First-principles data

compound	space group	system	theory	remark	formation energy per atom [eV/atom]	experimental value
orthorhombic RuB2	-	-	MS0	doubtful: it includes the strain energy of another functional's geometry	-0.21	-
Pb4CdS5	I4	-	TM	doubtful: it includes the strain energy of another functional's geometry	-0.59	-
Mo6C2AsP	Amm2	-	PET-OMat-S (machine-learned potential)	-	-0.19	-
AsSeCl	P63mc	-	LDA	-	-0.48	-
BaPt2Zn4	P42/mnm	-	LDA	doubtful: it includes the strain energy of another functional's geometry	-0.49	-
SrAu5Ga	I-4m2	-	HSE06	doubtful: it includes the strain energy of another functional's geometry	-0.41	-
Ti8CuNi2Pt	I4/mmm	-	r2SCAN	-	-0.37	-
ScNi	Pm-3m	-	MACE-MPA-0 (machine-learned potential)	-	-0.50	formation enthalpy -89.3 kJ/mol (give or take 0.024, by direct synthesis calorimetry)
Zr2TaWSi2	Pmn21	-	BLYP	doubtful: it includes the strain energy of another functional's geometry	-0.56	-
Ga6AlInAs6Sb2	Pm	-	PBEsol	-	-0.24	-
Cd3SnPb2As3Sb3	Cm	-	r2SCAN	-	-0.06	-
Sr3Bi2	R-3	-	r2SCAN	-	-1.12	-
Cs2VOF5	I4mm	-	AM05	-	-2.96	-
Pt4Pd4Bi	I4/mmm	-	r2SCAN	-	-0.11	-
ScSbSe3	R3m	-	rev-vdW-DF2	-	-0.98	-
TaSn3S6Se2	Pm	freestanding sheet, 1L	PET-MAD-S 1.6 (machine-learned potential)	doubtful: it includes the strain energy of another functional's geometry	-0.62	-
BaLa4	I4/mmm	-	r2SCAN+SOC	doubtful: it includes the strain energy of another functional's geometry	0.07	-
stillwellite-type PbBPO5	-	-	PBEsol	-	-2.20	-
LaY3Si4	Cm	-	r2SCAN+rVV10	doubtful: it includes the strain energy of another functional's geometry	-0.87	-
LaPtAlSi2	I4mm	-	BEEF-vdW	doubtful: it includes the strain energy of another functional's geometry	-0.79	-
KYTe4	P4/nbm	-	HSE06	-	-1.10	-
Li2Ba2ZrS5	C2/m	-	r2SCAN+rVV10	-	-2.09	-
MnCoFe3Ni3	I4mm	-	MACE-MPA-0 (machine-learned potential)	-	0.01	-
Ag4Ta3NbO12	Im-3m	-	r2SCAN	-	-2.17	-